Simulation summary

1. BaLaNS (space group Pca21, no. 29): MACE-MPA-0 (machine-learned potential) min. optical phonon freq. at Γ (imag. as negative) 55.30 cm⁻¹
2. SnBi2PbO6 (space group R3, no. 146): PBEsol harmonic mean of the directional hole effective masses 3.035 m0
3. B1 NbC: r2SCAN electronic density of states near the Fermi level (within about 0.2 eV) 0.352 states/eV per atom, average Fermi velocity 8.438 10⁵ m/s
4. gupeiite (Fe3Si), +1.2% [001] uniaxial strain: PET-OMat-S (machine-learned potential) volume 11 Å3/atom; vs experiment: unstrained Fe3Si (Fm-3m): volume 11.34 Å³/atom (diffraction)